In experiments on SiO2 (P3221), the Debye temperature is 558 K (α-quartz, low-temperature limit).
Task: estimate the BKS (force field) result for α-quartz SiO2.
Answer: θD from the mean sound velocity 555.5 K

Task: estimate the PBEsol result for Al3 In2 P3 Sb2 (space group Cm).
Answer: ⟨d⟩ from the P site to its 4 NNs 2.491 Å

Q: What does rev-vdW-DF2 give for monoclinic InSe (space group C2/m)?
A: The polycrystalline shear modulus in the Voigt-Reuss-Hill approximation is 14.45 GPa, the polycrystalline Young's modulus (Hill) is 36.47 GPa, the structural energy difference relative to the R3m form is 7.28 meV per atom and the Poisson's ratio (Voigt–Reuss–Hill average) is 0.261.

Q: What does GLLB-SC give for H4SnN2F2 (space group C2/m) (+1.5% shear strain between [001] and [010])?
A: The calculated VBM–CBM gap is 5.37 eV.

Task: estimate the PBE result for Co1 Cu3 Ni2 (space group Pmmm) (-3% [010] uniaxial strain).
Answer: net spin moment 0.45 μB per atom

Q: What does PBE give for Pb2FeNbO6 (space group P4/mmm) (+1% uniaxial strain along [001]) (remark: not the ground state)?
A: The net spin moment is 0.41 μB per atom.

Q: What does PBE give for K1 La1 O6 Zr2 (space group P4/mmm)?
A: The bulk modulus K is 155 GPa.

Task: estimate the optB88-vdW result for Fe6 Ni1 Pd1 (space group P4/mmm) (-1.5% (001) biaxial strain).
Answer: net spin moment 2.07 μB per atom

When Mg1 O4 Zn3 (alloy, P63mc) is measured, the band gap is 3.83 eV (film, optical absorption).
Q: What does PBE+D3(BJ) give for Mg1 O4 Zn3 (space group Pm) (external pressure of 6 GPa)?
A: The calculated minimum direct energy gap is 1.323 eV.

Q: What does PBE give for K2TlIn (space group F-43m) (remark: without LO-TO splitting)?
A: The highest Γ-point phonon frequency is 123 1/cm.

Q: What does LDA (VWN) give for Hf1 N4 Ti3 (space group Cmmm)?
A: The near-Fermi-level density of states (DOS, window half-width ≈ 0.2 eV) is 0.421 states/eV per atom.

Task: estimate the rev-vdW-DF2 result for Se4 Ta1 W1 (space group P-6m2).
Answer: near-Fermi-level density of states (DOS, window half-width ≈ 0.2 eV) 0.434 states/eV per atom

Task: estimate the PBEsol result for Cs2 Hg1 S2 (space group Pbam) (-1.2% (010) biaxial strain).
Answer: electron effective mass 0.55 m_0

Q: What does PBEsol give for Ge2 Nb1 O6 Zr1 (space group Pmm2)?
A: The formation energy is -2.12 eV per atom.

Task: estimate the PBEsol result for Ge3 N8 Si3 (space group P3) (+1% (11-20) biaxial strain).
Answer: average volume per atom 11.7 Å³ per atom

Task: estimate the WC result for C3 Ge2 Sn5 (space group P3m1).
Answer: average volume per atom 20.7 Å³ per atom

Q: What does PBEsol give for CsNaSnF6 (space group P3m1)?
A: The electron effective mass is 0.64 m_0.

Task: estimate the PBE result for Al2 Ga1 O6 Sc1 (space group R3).
Answer: elastic modulus C13 110.1 GPa, elastic modulus C33 329.4 GPa, elastic modulus C44 93.20 GPa, Poisson's ratio (Voigt–Reuss–Hill average) 0.287, isotropic aggregate VP 8.673 km s⁻¹ and aggregate shear-wave velocity VS 4.737 km s⁻¹

Q: What does revTPSS give for Bi1 Sn1 (space group Cmce) (-2.25% [010] uniaxial strain)?
A: The near-Fermi-level density of states (DOS, window half-width ≈ 0.2 eV) is 0.541 states/eV per atom.

Q: What does r²SCAN give for 2H delafossite CuInO2 ([11-20], [0001] shear strain component = +1.2%)?
A: The lowest zone-center optical phonon frequency (negative if imaginary) is 37.45 1/cm.

Task: estimate the PBEsol result for N3 Nb2 Ta1 (space group I4/mmm).
Answer: average volume per atom 10.5 Å³ per atom

Task: estimate the revPBE result for a sheet of Se3 Te1 Ti1 W1 (biaxial strain ε∥ = +0.75%).
Answer: near-Fermi-level density of states (DOS, window half-width ≈ 0.2 eV) 0.554 states/eV per atom

Q: What does r²SCAN give for Ge1 Si1 W1 (space group Cmcm)?
A: The formation energy is -0.07 eV per atom.

Task: estimate the PET-OMat-S (machine-learned potential) result for a sheet of AsSbI6.
Answer: lowest zone-center optical phonon frequency (negative if imaginary) 24.60 1/cm

Q: What does SevenNet-l3i5 (machine-learned potential) give for Pb1 S3 Se1 Sn3 (space group Immm)?
A: The formation energy is -0.44 eV per atom.

Task: estimate the rVV10 result for Mo2 S2 Se1 Te1 (space group P3m1) (+1% (0001) biaxial strain).
Answer: E_strained − E_unstrained 2.618 meV per atom and average in-plane stress (σxx + σyy)/2 (tensile > 0) 1.957 GPa

Q: What does HSEsol give for Al1 Ga1 O6 Sc2 (space group R3) (+1.5% (0001) biaxial strain)?
A: The calculated minimum direct energy gap is 6.321 eV.

Q: What does PET-OMAD-S (machine-learned potential) give for ScInGaN3 (space group P3m1)?
A: The elastic modulus C44 is 87.73 GPa, the Poisson's ratio (Voigt–Reuss–Hill average) is 0.292, the isotropic aggregate VP is 6.842 km s⁻¹, the aggregate shear-wave velocity VS is 3.706 km s⁻¹ and the θD from the mean sound velocity is 553.0 K.

Q: What does PET-OMAD-S (machine-learned potential) give for GaAlAsSb (space group R3m) (+1% uniaxial strain along [0001])?
A: The E_strained − E_unstrained is 0.772 meV per atom and the uniaxial tensile stress (negative in compression) is 0.965 GPa.

Task: estimate the WC result for Al1 N3 Ti4 (space group P63/mmc) (-1% (0001) biaxial strain).
Answer: E_strained − E_unstrained 3.098 meV per atom and average in-plane stress (σxx + σyy)/2 (tensile > 0) -4.849 GPa

Q: What does PET-MAD-S 1.6 (machine-learned potential) give for Ge3 Si5 Sn4 (space group Cm) (external pressure of 6 GPa)?
A: The average volume per atom is 24.7 Å³ per atom.

Measurements on Mo5B2Si (I4/mcm) find a volume of 12.47 Å³/atom (diffraction).
Task: estimate the PET-OMAD-S (machine-learned potential) result for T2-Mo5B2Si.
Answer: average volume per atom 12.4 Å³ per atom